Computed values

Task: estimate the rVV10 result for SrMgSnSe4 [Fdd2, orthorhombic].
Answer: lattice constant a 22.093 angstrom, lattice constant b 22.165 angstrom and unit-cell parameter c 13.588 angstrom
Measurements on SrMgSnSe4 (Fdd2) find a = 21.76, b = 21.858, c = 13.406 Å (293 K, diffraction, on the paper's own axes).

Task: estimate the optB88-vdW result for tetragonal barium carbide.
Answer: lattice constant a 4.350 angstrom and unit-cell parameter c 7.213 angstrom
When BaC2 (I4/mmm) is measured, a = 4.396, c = 7.109 Å (tetragonal, CaC2 type).

Task: estimate the MS2 result for hcp hafnium.
Answer: lattice constant a 3.159 angstrom and unit-cell parameter c 4.987 angstrom
In the lab, it shows a = 3.19 Å (hexagonal).

Q: What does r²SCAN0 give for Cu2MnAl Heusler alloy [Fm-3m]?
A: The lattice constant a is 5.999 angstrom.
In experiments on it, a = 5.968 Å.